First-principles data

Within MACE-MPA-0 (machine-learned potential), a neutral vacancy on the O sublattice in Cu$_6$NbO$_8$ (Fm$\bar{3}$m) (supercell size: 30 atoms, reference: pure elements) is found to have an energy of formation of 1.79 eV.
Within r2SCAN, a neutral Rh antisite on the Ir site in Mg$_3$Ir$_2$RhSn$_3$ (P$\bar{6}$2m) (supercell size: 27 atoms) is found to have a DOS within ~0.4 eV of E$_F$ of 0.414 states/eV per atom.
Within PBEsol, the (110) surface of Hf2Mo2C3 (C2/m) (9.0 Å film) is found to have a DOS within ~0.2 eV of E$_F$ of 0.502 states/eV per atom.
Within TM, Ti at the Nb position in a sheet of NbAsSe$_5$ (1/4 substitution) (remark: doubtful) is found to have a vacuum work function of 4.72 eV.
HfNbTe$_4$ (P$\bar{3}$m1) was studied in rVV10, where its DOS within ~0.4 eV of E$_F$ equals 0.496 states/eV per atom.
A neutral Ni vacancy (site 3 of 4) in Hf2Ni9Sn (P4/mmm) (48-atom cell, from the pure elements) was studied in r²SCAN+rVV10, where its energy of formation equals 1.93 eV.
Within HSE06, Pd$_3$Sb$_2$ (010) (Ibam) (21.7 Å thin film) is found to have a computed VBM–CBM gap of 0.00 eV.
La$_3$RhIn$_4$ (Im$\bar{3}$m) was studied in r2SCAN, where its DOS within ~0.4 eV of E$_F$ equals 1.032 states/eV per atom.
CoPdAs$_6$ (100) (C2/m) (8.4 Å thin film) was studied in r2SCAN, where its DOS within ~0.2 eV of E$_F$ equals 0.227 states/eV per atom.
Within LDA, CrPS$_4$ (C2/m) is found to have a volume per atom of 18.7 Å³/atom. Measurements on CrPS4 (C2) find a volume of 20.16 Å³/atom (diffraction).
Within HSEsol, the (11-20) surface of Hg2Zn2SeTe3 (P3m1) (10.9 Å film) is found to have an EA of 4.15 eV.
the Fr₂ThI₆(10-10) surface (P-3m1, no. 164) (21.8 Å thick) was studied in TASK, where its EA equals 1.99 eV.
Within PBEsol, Cr at the vanadium position in V$_3$Cu (Pm$\bar{3}$n) (1/24 substitution) is found to have a DOS within ~0.4 eV of E$_F$ of 1.354 states/eV per atom, a degree of spin polarisation around E$_F$ of 1.50 % and a max. atomic spin moment m$_s$ of 0.175 μB.
The (100) surface of ScNi2P2 (I4/mmm) (3.7 Å film) was studied in PBEsol+DMFT, where its largest paramagnetic-state d-shell local moment at long times equals 0.066 μB, its maximum instantaneous local moment of a d shell equals 0.962 μB and its effective mass enhancement equals 1.148.
Within r²SCAN+rVV10+SOC, S at the P position in Ni$_8$In$_2$P (P4/mmm) (1/4 substitution) is found to have a substitution energy of 0.67 eV.
Within HSE06, TbAgTe$_2$ (100) (P$\bar{4}$2$_1$m) (13.9 Å thin film) (remark: not the ground state) is found to have an ionization potential of 5.76 eV.
Within r2SCAN, a neutral vacancy on the O sublattice (site 3 of 3) in AlZrTaO$_6$ (P4$_2$nm) (supercell size: 36 atoms) is found to have an avg. 1NN radial relaxation around the defect (+ outward, − inward) of -0.069 Å and a maximum host-atom displacement Δr$_{max}$ of 0.408 Å.
Within optB88-vdW, Sc at the Zn position in wolframite-type ZnWO$_4$ (1/4 substitution) (remark: doubtful: it includes the strain energy of another functional's geometry) is found to have a substitution energy of -4.31 eV.
Ta$_2$AuAl (Immm) was studied in PBEsol, where its DOS within ~0.4 eV of E$_F$ equals 0.588 states/eV per atom.
Fe$_5$Al$_2$ (R$\bar{3}$m) was studied in LDA, where its DOS within ~0.2 eV of E$_F$ equals 0.732 states/eV per atom, its degree of spin polarisation around E$_F$ equals -26.16 % and its max. atomic spin moment m$_s$ equals 2.316 μB.
Sc$_4$AlInSi$_4$ (P4/m) was studied in SCAN+rVV10, where its ΔE$_f$ equals -0.71 eV/atom.
Within r2SCAN, P substituting for Se in Ag5Se (P-62m) (1 in 6) is found to have a DOS within ~0.4 eV of E$_F$ of 0.198 states/eV per atom.
Within r²SCAN+D3(BJ), HgI$_2$ (I4$_1$/amd) is found to have an effective mass of electrons of 0.23 mₑ. Measurements on HgI2 (phase not stated) find an electron mass of 0.37 m_e (single crystal, in the basal plane, 1.2 K, cyclotron resonance).
YNiCuSi$_2$ (100) (I$\bar{4}$m2) (9.8 Å thin film) was studied in r2SCAN, where its vacuum work function equals 4.30 eV.
The (010) surface of Ga4AlP4Sb (Cm) (3.9 Å film) was studied in PBEsol, where its computed E$_g$ (direct) equals 1.809 eV.
Ge at the As position in Ag$_3$AsSe$_4$ (P$\bar{4}$3m) (1/4 substitution) was studied in optB86b-vdW (remark: doubtful: it includes the strain energy of another functional's geometry), where its substitution energy equals -0.89 eV.
CoNi3 (R-3m) was studied in HSE06, where its DOS within ~0.2 eV of E$_F$ equals 0.358 states/eV per atom, its degree of spin polarisation around E$_F$ equals -43.97 % and its max. atomic spin moment m$_s$ equals 1.983 μB. Measurements on CoNi3 (Fm-3m) find an ordered moment of 1.9 μB (for Co, neutron diffraction).
S at the C position (site 3 of 3) in Ti$_8$C$_5$ (R$\bar{3}$m) (1/10 substitution) was studied in MS1 (remark: doubtful: it includes the strain energy of another functional's geometry), where its substitution energy equals 0.25 eV.
In at the Sn position (site 2 of 4) in ordered Sn$_{0.5}$Ge$_{0.0625}$Si$_{0.4375}$ (P$\bar{4}$) (1/16 substitution) was studied in r2SCAN, where its substitution energy equals 0.17 eV.
Within r2SCAN, Ta at the Hf position (site 2 of 2) in Hf$_3$Ti$_4$C$_7$ (R$\bar{3}$m) (11.1% Ta substitution) is found to have a unit cell dimension a of 3.162 Å, a lattice parameter c of 53.83 Å, an average bond length at the dopant site (6 nearest neighbors) of 2.230 Å and a change in cell volume per atom of -0.656 %.
Within PBEsol, Ca$_6$HfO$_8$ (Fm$\bar{3}$m) is found to have an effective mass of electrons of 0.68 mₑ.
Within PBEsol+DMFT, CoPt$_4$ (I4/mmm) is found to have a largest paramagnetic-state d-shell local moment at long times of 1.443 μB and a maximum instantaneous local moment of a d shell of 1.845 μB.